Simulation summary

Formula, Space group, Case, Method, Remark, Result, lab value
Nb1 W1 (010) surface, Cmme, 6.9 Å film, GGA-PBEsol, doubtful: it includes the strain energy of another functional's geometry, surface energy γ 3.2 J m⁻², -
barium silicide (BaSi2), P6/mmm, -, GGA-PBE, -, N(E) within ~0.2 eV of E_F 0.578 states/eV per atom, -
wurtzite zinc monoselenide (10-10) surface, P63mc, 3.4 Å film, rev-vdW-DF2, doubtful: it includes the strain energy of another functional's geometry, surface energy γ 0.4 J m⁻², "ZnSe (F-43m): surface energy 0.6 J/m² ((110) face, fracture energy, fracture experiments)"
GeS2, -, sheet, GGA-PBEsol, -, E_vac − E_CBM 4.2 eV, -
Nb3 Ta1 (110) surface, Fm-3m, 9.3 Å film, GGA-PBE, -, vacuum work function 4.7 eV, -
Al1 As1 Ga2 Sb2 (11-20) surface, P3m1, 6.4 Å film, r²SCAN, -, E_vac − E_CBM 4.7 eV, -
Mg3 O4 Zn1, Pm-3m, -, GGA-PBE, -, calculated bandgap energy 2.1 eV, -
beta-nickel monohydride (001) surface, -, 7.4 Å film, GGA-PBEsol, doubtful, N(E) within ~0.2 eV of E_F 0.537 states/eV per atom, -
Bi2 Fe1 Mn1 O6, R3, -, r²SCAN, -, net magnetic moment μ 0.8 μ_B/atom, -
As2 Ga4 In1 P3 (010) surface, Cm, 4.0 Å film, GGA-PBEsol, -, E_vac − E_CBM 3.7 eV, -
Cu6 P5 Sr2, Fmmm, "chlorine-for-phosphorus substitution (site 3 of 3), 1 in 10", PBE+D3, -, N(E) within ~0.4 eV of E_F 0.285 states/eV per atom, -
3R-gallium monoselenide, -, "neutral selenium vacancy (site 1 of 2), under -1.5% of biaxial strain in the (0001) plane, 28-atom cell", HSE06@PBE, -, calculated largest E_g near the Fermi energy 1.214 eV; calculated electronic gap between occupied and empty levels 1.214 eV, undoped GaSe (R3m): band gap 2.0 eV
Na2 Nb1 O6 Sb1, R3, -, GGA-PBE, -, calculated density 4.383 g cm⁻³; mean distance to the closest neighbouring atom 2.053 angstrom; lattice constant a 5.410 angstrom; c lattice constant 15.99 angstrom; average distance between Nb and its 3 nearest neighbours 1.951 angstrom; average distance between Sb and its 3 nearest neighbours 1.987 angstrom, -
nickeline (nickel monoarsenide), -, "(11-20) surface plane, 3.6 Å film", r²SCAN, -, surface energy γ 0.6 J m⁻², -
Pb3C2Ge, P3m1, -, PET-MAD-S 1.6 (machine-learned potential), -, volume 23 Å3/atom, -
cadmium metagermanate (CdGeO3), R-3c, "(11-20) surface plane, 7.9 Å film", GGA-PBEsol, -, surface energy γ 0.9 J m⁻², -
Cd1 Pb1 Pt1 (100) surface, P4/nmm, 9.5 Å film, GGA-PBE, -, surface energy γ 0.5 J m⁻², -
tungsten(IV) sulfide (WS2), -, "neutral tungsten vacancy in a sheet, 36-atom cell", GGA-PBE, -, ionization potential 5.4 eV, -
MoB4, Immm, "(110) surface, 10.2 Å film", GGA-PBE, -, mean distance to the closest neighbouring atom 1.832 angstrom; geometric slab thickness excluding atomic radii 8.225 angstrom; minimum nearest-neighbour distance 1.676 angstrom, -
Ti3CN2, P-3m1, "Sn substituting for Ti (next to 6 N), 1 in 12", GGA-PBE, -, N(E) within ~0.4 eV of E_F 0.415 states/eV per atom, -
As1 Sc1 Se2 Te1, R3m, -, LDA, doubtful: the gap is so narrow that the bands may be inverted, effective mass of electrons 0.60 m₀, -
Al2 P3 Sc1 (11-20) surface, P-6m2, 7.3 Å film, PET-MAD-S 1.6 (machine-learned potential), -, surface energy γ 0.9 J m⁻², -
As2 Ba1 Hg1 Sr1 (11-20) surface, P3m1, 9.2 Å film, GGA-PBEsol, -, mean distance to the closest neighbouring atom 2.836 angstrom; geometric slab thickness excluding atomic radii 7.939 angstrom; minimum nearest-neighbour distance 2.504 angstrom, -
manganese bismuthide (MnBi), P63/mmc, "(10-10) surface plane, 14.9 Å film", WC, -, surface energy γ 0.9 J m⁻², -
FeB-type hafnium monosilicide (100) surface, -, 13.7 Å film, GGA-PBEsol, -, surface energy γ 2.7 J m⁻², -
Ta1 W2 (001) surface, Fmmm, 20.3 Å film, WC, -, N(E) within ~0.2 eV of E_F 0.533 states/eV per atom, -
Ag1 Al2 Ti1, P4/mmm, -, GGA-PBEsol, -, formation energy -0.3 eV atom⁻¹, -
InAlP2, Cm, -, MACE-MPA-0 (machine-learned potential), -, formation energy -0.4 eV atom⁻¹, -
As1 Ga4 P2 Sb1, P3m1, -, LDA, doubtful: it includes the strain energy of another functional's geometry, formation energy -0.2 eV atom⁻¹, -
zirconium titanate (ZrTiO4), Pmn21, "(100) surface plane, 7.9 Å film", PBE+U, doubtful: it includes the strain energy of another functional's geometry, surface energy γ 0.5 J m⁻², -
C5 Mo1 Si4, P3m1, "antimony-for-silicon substitution (site 4 of 4), 1 in 16", rVV10, -, N(E) within ~0.4 eV of E_F 0.230 states/eV per atom, -
N5 Sc4 Y1 (110) surface, I4/m, 15.3 Å film, GGA-PBE, -, E_vac − E_CBM 3.6 eV, -